DFT results

We ran PET-MAD-S 1.6 (machine-learned potential) on MgAg<sub>4</sub>Sb<sub>2</sub> (R-3m, No. 166) (remark: without LO-TO splitting) and found that its maximum zone-center phonon frequency (no LO-TO splitting) is 160 cm-1.
When Pb<sub>2</sub>Zn<sub>2</sub>Se<sub>3</sub>Te (Pm, No. 6) is calculated with PET-OMAD-S (machine-learned potential) (remark: without LO-TO splitting), the maximum zone-center phonon frequency (no LO-TO splitting) is 209 cm-1.
We ran r²SCAN on cubic rubidium lead triiodide (Pm-3m, No. 221) (remark: without LO-TO splitting) and found that its maximum zone-center phonon frequency (no LO-TO splitting) is 68 cm-1.
When ordered HgS<sub>0.5</sub>Se<sub>0.5</sub> (P3m1, No. 156) (-2.25% biaxial strain in the (0001) plane) is calculated with PBEsol (remark: without LO-TO splitting), the maximum zone-center phonon frequency (no LO-TO splitting) is 255 cm-1.
We ran SevenNet-l3i5 (machine-learned potential) on SrBiCuSe3 (Cmcm) (remark: without LO-TO splitting) and found that its maximum zone-center phonon frequency (no LO-TO splitting) is 156 cm-1.
We ran PBE+D3(BJ) on cubic cesium lead tribromide (Pm-3m, No. 221) (-1.6% uniaxial strain along [111]) (remark: without LO-TO splitting) and found that its maximum zone-center phonon frequency (no LO-TO splitting) is 95 cm-1.
We ran MACE-MPA-0 (machine-learned potential) on CdZnS2 (P-4m2) (remark: without LO-TO splitting) and found that its maximum zone-center phonon frequency (no LO-TO splitting) is 288 cm-1.
We ran PET-OMat-S (machine-learned potential) on FePtNi<sub>2</sub> (R-3m, No. 166) (remark: without LO-TO splitting) and found that its maximum zone-center phonon frequency (no LO-TO splitting) is 292 cm-1.
We ran SevenNet-l3i5+D3(BJ) (machine-learned potential) on KH<sub>2</sub>PO<sub>3</sub>Se (Cm, No. 8) (remark: without LO-TO splitting) and found that its maximum zone-center phonon frequency (no LO-TO splitting) is 2503 cm-1.
In the lab, ScF3 (Pm-3m) shows a highest zone-centre phonon of 520 cm⁻¹ (powder, infrared absorption band). We ran PBE on ScF3 (R-3c) (remark: without LO-TO splitting) and found that its maximum zone-center phonon frequency (no LO-TO splitting) is 618 cm-1.
When Co<sub>2</sub>Ni<sub>3</sub>Si<sub>10</sub> (I4/mmm, No. 139) is calculated with GFN1-xTB (tight binding) (remark: without LO-TO splitting), the maximum zone-center phonon frequency (no LO-TO splitting) is 372 cm-1.
When BiPbAsI<sub>2</sub> (P-6m2, No. 187) is calculated with optB88-vdW (remark: without LO-TO splitting), the maximum zone-center phonon frequency (no LO-TO splitting) is 170 cm-1.
We ran SevenNet-l3i5 (machine-learned potential) on PdNi<sub>3</sub>GeSi<sub>3</sub> (Pm, No. 6) (remark: without LO-TO splitting) and found that its maximum zone-center phonon frequency (no LO-TO splitting) is 366 cm-1.
We ran EAM (force field) on PdAu (R-3m, No. 166) (+0.8% biaxial strain in the (0001) plane) (remark: without LO-TO splitting) and found that its maximum zone-center phonon frequency (no LO-TO splitting) is 170 cm-1.
In experiments on Ge0.25Si0.75 (diamond-type random alloy, Fd-3m), the highest zone-centre phonon is 502 cm⁻¹ (film, 300 K, Raman scattering). When ordered Ge<sub>0.25</sub>Si<sub>0.75</sub> (Pmn2<sub>1</sub>, No. 31) (-1.5% biaxial strain in the (001) plane) is calculated with LDA (remark: without LO-TO splitting), the maximum zone-center phonon frequency (no LO-TO splitting) is 516 cm-1.
We ran PBEsol on In<sub>2</sub>AlP<sub>2</sub>Sb (Imm2, No. 44) (-0.75% biaxial strain in the (100) plane) (remark: without LO-TO splitting) and found that its maximum zone-center phonon frequency (no LO-TO splitting) is 369 cm-1.
When ordered Cd<sub>0.125</sub>Zn<sub>0.875</sub>Te (R3m, No. 160) is calculated with PET-OMAD-S (machine-learned potential) (remark: without LO-TO splitting), the maximum zone-center phonon frequency (no LO-TO splitting) is 199 cm-1.
We ran PBE+D3(BJ) on Sc2Se2Te (R3m) (-1% biaxial strain in the (0001) plane) (remark: without LO-TO splitting) and found that its maximum zone-center phonon frequency (no LO-TO splitting) is 280 cm-1.
We ran PET-OMat-S (machine-learned potential) on PbSi<sub>5</sub> (C2/m, No. 12) (remark: without LO-TO splitting) and found that its maximum zone-center phonon frequency (no LO-TO splitting) is 483 cm-1.
In experiments on unstrained GaN (P63mc), the highest zone-centre phonon is 692 cm⁻¹ (300 K, inelastic x-ray scattering). When gallium(III) nitride (GaN) (+0.75% biaxial strain in the (0001) plane) is calculated with GFN1-xTB (tight binding) (remark: without LO-TO splitting), the maximum zone-center phonon frequency (no LO-TO splitting) is 458 cm-1.
When NiPd (C2/m, No. 12) is calculated with EAM (force field) (remark: without LO-TO splitting), the maximum zone-center phonon frequency (no LO-TO splitting) is 253 cm-1.
We ran PBEsol on CoCu<sub>3</sub> (Pm-3m, No. 221) (remark: without LO-TO splitting) and found that its maximum zone-center phonon frequency (no LO-TO splitting) is 269 cm-1.
We ran LDA on Co2HfSi2 (I4/mmm) (+2.4% uniaxial strain along [001]) (remark: without LO-TO splitting) and found that its maximum zone-center phonon frequency (no LO-TO splitting) is 524 cm-1.
When BaZn<sub>2</sub>P<sub>2</sub> (P-3m1, No. 164) is calculated with PBEsol (remark: without LO-TO splitting), the maximum zone-center phonon frequency (no LO-TO splitting) is 297 cm-1.
When HfSSe (P3m1, No. 156) (at 2 GPa) is calculated with PBE+D3(BJ) (remark: without LO-TO splitting), the maximum zone-center phonon frequency (no LO-TO splitting) is 313 cm-1.
Experimentally, InN (F-43m) has a highest zone-centre phonon of 457 cm⁻¹ (film, Raman scattering). When rock-salt InN (Fm-3m) is calculated with PBEsol (remark: without LO-TO splitting), the maximum zone-center phonon frequency (no LO-TO splitting) is 274 cm-1.
We ran PET-OMat-S (machine-learned potential) on Sb<sub>2</sub>RuFeO<sub>6</sub> (R3, No. 146) (remark: without LO-TO splitting) and found that its maximum zone-center phonon frequency (no LO-TO splitting) is 621 cm-1.
We ran PBEsol on ordered Ge<sub>1.5</sub>Si<sub>1.5</sub>N<sub>4</sub> (P-6, No. 174) (-1.2% biaxial strain in the (0001) plane) (remark: without LO-TO splitting) and found that its maximum zone-center phonon frequency (no LO-TO splitting) is 1002 cm-1.
We ran PET-OMat-S (machine-learned potential) on ScTiAl<sub>2</sub>O<sub>6</sub> (P-3m1, No. 164) (remark: without LO-TO splitting) and found that its maximum zone-center phonon frequency (no LO-TO splitting) is 796 cm-1.
When Li<sub>2</sub>SbNbO<sub>6</sub> (R-3, No. 148) is calculated with CHGNet 0.3.0 (machine-learned potential) (remark: without LO-TO splitting), the maximum zone-center phonon frequency (no LO-TO splitting) is 808 cm-1.
We ran PET-OMAD-S (machine-learned potential) on SrMg<sub>4</sub>Si<sub>3</sub> (P4/mmm, No. 123) (remark: without LO-TO splitting) and found that its maximum zone-center phonon frequency (no LO-TO splitting) is 402 cm-1.
Experimentally, unstrained ZnS (F-43m) has a highest zone-centre phonon of 278 cm⁻¹ (at 16 K, by Raman scattering). We ran r²SCAN on 8H-zinc sulphide (P6<sub>3</sub>mc, No. 186) (+4.5% uniaxial strain along [0001], other dimensions held) (remark: without LO-TO splitting) and found that its maximum zone-center phonon frequency (no LO-TO splitting) is 319 cm-1.